Crystal	Symmetry	Case	Theory	Remark	Result	observed
Pt<sub>2</sub>S<sub>3</sub>Se<sub>3</sub>Sn	Cm	nanosheet, 2 ML	DFT-LDA	-	cleavage energy 0.4 J/m2	-
Al<sub>2</sub>NbRu<sub>3</sub>	Cmmm	neutral B in an interstitial position (B<sub>i</sub>), supercell of 24 atoms	DFT (PBEsol)	-	largest atomic shift in the host crystal 0.445 Å	-
ZrCoH3	Cmcm	(100) surface, 5.3 Å film	DFT (PBE)	-	specific surface energy 1.8 J/m2	-
Hf<sub>3</sub>S<sub>9</sub>SeZr<sub>2</sub>	Cm	I at the S position (I<sub>S</sub>) (site 4 of 9), 1 out of 18	optB88-vdW	doubtful: it includes the strain energy of another functional's geometry	substitution energy 1.0 eV	-
iron palladium (11-20)	R-3m	8.1 Å thick layer	DFT (PBE)	-	DOS within ~0.2 eV of E<sub>F</sub> 0.866 states/eV per atom; spin polarization P close to the Fermi level -70.28 %; largest single-site spin moment (m<sub>max</sub>) 3.078 μ_B	-
wurtzite cadmium(II) telluride (10-10)	-	4.0 Å thick layer	PBE+D3(BJ)	-	valence band maximum below the vacuum level 5.3 eV	CdTe (F-43m): ionisation energy 5.7 eV
B2 MnPd	Pm-3m	neutral Mn-on-Pd antisite, 32-atom cell	DFT (PBE)	-	average outward breathing displacement of the defect's nearest neighbours 0.007 Å; largest atomic shift in the host crystal 0.047 Å	-
wurtzite-derived magnesium germanium nitride (100)	-	13.7 Å thick layer	r2SCAN meta-GGA	-	electron affinity 3.2 eV	-
α-caesium bifluoride (100)	I4/mcm	9.2 Å thick layer	DFT (PBEsol)	-	height difference between the highest and lowest nuclei in the film 7.370 Å; minimum distance between any two atoms 1.095 Å	-
Bi2ScSbSe2Te4	Pm	-	PBE+D3(BJ)	doubtful	electron band mass 0.31 m_e	-
TaNbC2	R-3m	neutral Ta-on-Nb antisite, 28-atom cell, from the pure elements	PET-MAD-S 1.6 (machine-learned potential)	-	defect formation enthalpy ΔH<sub>f</sub> -0.1 eV	-
In<sub>3</sub>SSe<sub>2</sub>	Cm	nanosheet, number of layers: 1	PBE+D4	doubtful: it includes the strain energy of another functional's geometry	heat of formation -0.5 eV/atom	-
nickel aluminum oxide spinel	-	-	DFT (PBEsol)	-	V/N 9 Å^3/atom	-
InN<sub>2</sub>Y (110)	P4/mmm	11.9 Å thick layer	DFT (PBEsol)	-	DOS within ~0.2 eV of E<sub>F</sub> 0.044 states/eV per atom	-
HfZrSn2Se8	C2/m	-	DFT (PBEsol)	doubtful: it includes the strain energy of another functional's geometry	heat of formation -0.8 eV/atom	-
TiTaW	Imma	neutral W-on-Ta antisite, 36-atom cell	r2SCAN meta-GGA	-	DOS within ~0.4 eV of E<sub>F</sub> 0.684 states/eV per atom	-
ordered Cs<sub>0.5</sub>Rb<sub>0.5</sub>Cl (10-10)	P-3m1	8.0 Å thick layer	DFT (PBE)	doubtful: it includes the strain energy of another functional's geometry	specific surface energy 0.2 J/m2	-
Bi<sub>2</sub>SeTe<sub>2</sub>	-	nanosheet	DFT (PBEsol)	-	computed band-gap energy 0.8 eV	-
metallic rhodium (110)	-	6.7 Å thick layer	DFT-LDA	doubtful: it includes the strain energy of another functional's geometry	specific surface energy 3.0 J/m2	-
ordered NiGe<sub>0.5</sub>Si<sub>0.5</sub>	-	(100) slab, approximately 9 Å thick, with Pd on the outermost Ge sites	DFT (PBEsol)	-	average nearest-neighbor distance 2.300 Å; geometric thickness (center to center of the outermost atoms) 7.749 Å; nearest-neighbor distance between a substituted site and the rest of the film 2.468 Å	-
GeMoSi	I4mm	Sb at the Ge position (Sb<sub>Ge</sub>), 1 out of 9	DFT (PBE)	-	DOS within ~0.4 eV of E<sub>F</sub> 0.197 states/eV per atom	-
C<sub>2</sub>Ge<sub>3</sub>S<sub>2</sub>	P3	-	r2SCAN+D3(BJ)	doubtful: the cell's symmetry or starting geometry may have kept it from a lower structure	DOS within ~0.4 eV of E<sub>F</sub> 0.157 states/eV per atom	-
SnSSe	P21/m	sheet, 2 layers	PBE+D3(BJ)	-	computed band-gap energy 0.8 eV	SnSSe (alloy, P-3m1): band gap 1.59 eV (nanostructure, diffuse reflectance)
S<sub>2</sub>Se<sub>2</sub>SnZr	Pm	nanosheet, 3 ML	PBE+D3(BJ)	-	cleavage energy 0.4 J/m2	-
SeTeZr	P3m1	neutral Te vacancy defect (Vac<sub>Te</sub>), 27-atom supercell, elemental reference states	revTPSS	doubtful: it includes the strain energy of another functional's geometry	defect formation enthalpy ΔH<sub>f</sub> 2.4 eV	-
AlN<sub>2</sub>OTa (010)	Cc	12.2 Å thick layer	DFT (PBE)	-	electron affinity 3.8 eV	-
Sr2NF	R-3m	(11-20) surface, 5.7 Å film	DFT (PBE)	-	electron affinity 2.4 eV	-
AsIn<sub>3</sub>PSb (010)	Imm2	6.5 Å thick layer	DFT (PBEsol)	-	specific surface energy 0.6 J/m2	-
Ca<sub>16</sub>Cl<sub>31</sub>S	R3m	-	revPBE+D3(BJ)	-	computed maximum gap around the Fermi energy 4.865 eV; computed HOMO-LUMO gap 0.000 eV	-
N<sub>2</sub>NbV (11-20)	P3m1	4.7 Å thick layer	DFT (PBE)	-	specific surface energy 1.3 J/m2	-
Co2NiSi6	I4/mmm	-	r2SCAN+rVV10	-	DOS within ~0.2 eV of E<sub>F</sub> 0.226 states/eV per atom	-
BiNbS2Se2	Pm	-	PBE+D3(BJ)	-	unit cell dimension a 5.706 Å; cell length b 3.673 Å; lattice constant c 6.923 Å; ρ 5.999 g/cm³; average nearest-neighbor distance 2.524 Å; angle β between the conventional lattice vectors a and c 91.80 deg	-